DFT results

Task: estimate the HSE06@PBE result for Zr$_2$N$_2$S in #164 ((11-20) plane strained biaxially by +1.2%).
Answer: calculated smallest direct gap 2.822 eV

Task: estimate the PBEsol0 result for AlGa$_2$ScO$_6$ in #146 ((0001) plane strained biaxially by -2%).
Answer: calculated smallest direct gap 7.080 eV

Experimentally, AlAs (F-43m) has a smallest direct gap of 3.1 eV.
Task: estimate the PBE result for zinc-blende AlAs in F-43m.
Answer: calculated smallest direct gap 1.765 eV

Task: estimate the HSE06@PBE result for ordered Mg$_{0.5}$Zn$_{0.5}$Te in #156 ((11-20) plane strained biaxially by +3%).
Answer: calculated smallest direct gap 1.856 eV

Q: What does LDA give for GeBiSb$_3$S$_7$ in #156?
A: The calculated smallest direct gap is 0.337 eV.

Task: estimate the vdW-DF result for ordered W$_{0.75}$Mo$_{0.25}$Se$_2$ in #25 ((010) plane strained biaxially by -1.5%).
Answer: calculated smallest direct gap 1.087 eV

Q: What does HSE06 give for LuYO$_3$ in #156?
A: The calculated smallest direct gap is 6.097 eV.

As measured, unstrained BaZrO3 (cubic perovskite, Pm-3m) has a smallest direct gap of 4.86 eV (UV-visible transmittance).
Task: estimate the GW (G0W0@LDA) result for cubic perovskite BZO ((110) plane strained biaxially by +1.6%).
Answer: calculated smallest direct gap 4.812 eV

Task: estimate the LDA result for wurtzite SiGe in P63mc (-1.2% uniaxial strain along [11-20]).
Answer: calculated smallest direct gap 0.600 eV

Q: What does PBE give for Lu$_3$NTe$_3$ in #189 (remark: doubtful: the gap is so narrow that the bands may be crossed or inverted)?
A: The calculated smallest direct gap is 0.587 eV.

In the lab, InTe (P63/mmc) shows a band gap of 2.1 eV (film, 1 layer, scanning tunnelling spectroscopy).
Q: What does HSE06 give for InTe in P63/mmc?
A: The calculated smallest direct gap is 0.915 eV.

Task: estimate the HSE06@PBE result for ordered Ge$_{0.5}$Si$_{2.5}$N$_4$ in #6 (-1.5% strain applied along the [010] axis).
Answer: calculated smallest direct gap 5.673 eV